TM predicts that MnGe2 (space group #123) (opposite spins on successive (001) layers) has a magnetization M of 0.00 μ_B/atom.

SevenNet-l3i5 (machine-learned potential) predicts that GaCdBi2 (space group #225) (remark: without LO-TO splitting) has a highest phonon wavenumber at q = 0 (without LO–TO splitting) of 76 cm-1.

HSE predicts that Hf3Co2Li3 (space group #189) has a theoretical VBM–CBM gap of 0.00 eV.

GGA-PBEsol predicts that SrAu2GeO4 (space group I222) (-1% uniaxial strain along [010]) has a V/N of 15.9 Å^3/atom.

GGA-PBEsol gives Fe5PtPdNi (space group #74) a ρ of 10.86 g/cc, an avg. NN distance rNN of 2.563 Å, an a of 7.291 Å, a b-axis length of 7.414 Å and a lattice constant c of 7.236 Å.

PET-OMAD-S (machine-learned potential) predicts that In4AlNSb4 (space group #160) has a V/N of 29.2 Å^3/atom.

r2SCAN+rVV10 gives CaSnO3 (calcium metastannate) (space group #148) a median optical transition energy E_med of 9.615 eV.

DFT-LDA predicts that HgInTeI (space group P3m1) (-1.6% biaxial strain in the (0001) plane) has a theoretical direct band gap of 0.744 eV.

BLYP predicts that rhombohedral barium bismuth oxide (remark: doubtful: the cell's symmetry or starting geometry may have kept it from a lower structure) has a theoretical direct band gap of 1.289 eV.

r²SCAN gives Li2I3BrF2 (space group #107) a V/N of 28.2 Å^3/atom.

GGA-PBEsol gives Na9NTe3 (space group #221) a theoretical VBM–CBM gap of 0.72 eV.

GGA-PBEsol gives ErTi3N4 (space group #194) a DOS within ~0.4 eV of EF of 0.933 states/eV per atom, a spin polarization near the Fermi level of -63.16 % and a largest single-site spin moment (m_max) of 2.536 μB.

SevenNet-l3i5 (machine-learned potential) gives NaUO3 (sodium uranate(V)) (space group #221) a V/N of 15.8 Å^3/atom. Experiment gives NaUO3 (Pnma) a volume of 14.14 Å³/atom (diffraction).

PBE0 predicts that TiZrSnS6 (space group #146) has a theoretical VBM–CBM gap of 1.85 eV.

AM05 predicts that Al3Ga (space group #221) has a theoretical VBM–CBM gap of 0.00 eV.

r²SCAN gives MoRu8 (space group #139) a DOS within ~0.2 eV of EF of 1.060 states/eV per atom.

GGA-PBEsol gives CsCuCoS2 (space group I-4m2) (+4.5% uniaxial strain along [001]) a mean strain normal to the load axis of -0.971 %.

r²SCAN predicts that InSc4N5 (space group #87) (biaxially strained by +1.5% in the (001) plane) has a strain along the (001) plane normal of -0.953 %.

GGA-PBEsol gives LiLuS2 (space group R-3m) (-3% biaxial strain in the (0001) plane) an orientationally averaged effective hole mass (harmonic average) of 0.493 m0, a total energy per atom referenced to zero strain of 16.32 meV per atom and an average in-plane stress (tensile positive) of -4.868 GPa.

GGA-PBEsol predicts that La2Fe17 (space group #166) (biaxially strained by +1% in the (0001) plane) has a magnetization M of 1.64 μ_B/atom.

OFR2 gives Mn2Fe3Al (space group #123) a magnetization M of 0.86 μ_B/atom.

MS1 gives Mo3VO8 (space group #25) (remark: doubtful) a DOS within ~0.4 eV of EF of 0.334 states/eV per atom, a spin polarization near the Fermi level of -9.13 % and a largest single-site spin moment (m_max) of 1.545 μB.

PBEsol+SOC predicts that Rh7Co (space group #225) (remark: not the ground state) has a theoretical VBM–CBM gap of 0.00 eV.

r²SCAN predicts that ZrV2Se4 (space group Cm) has a V/N of 21.2 Å^3/atom.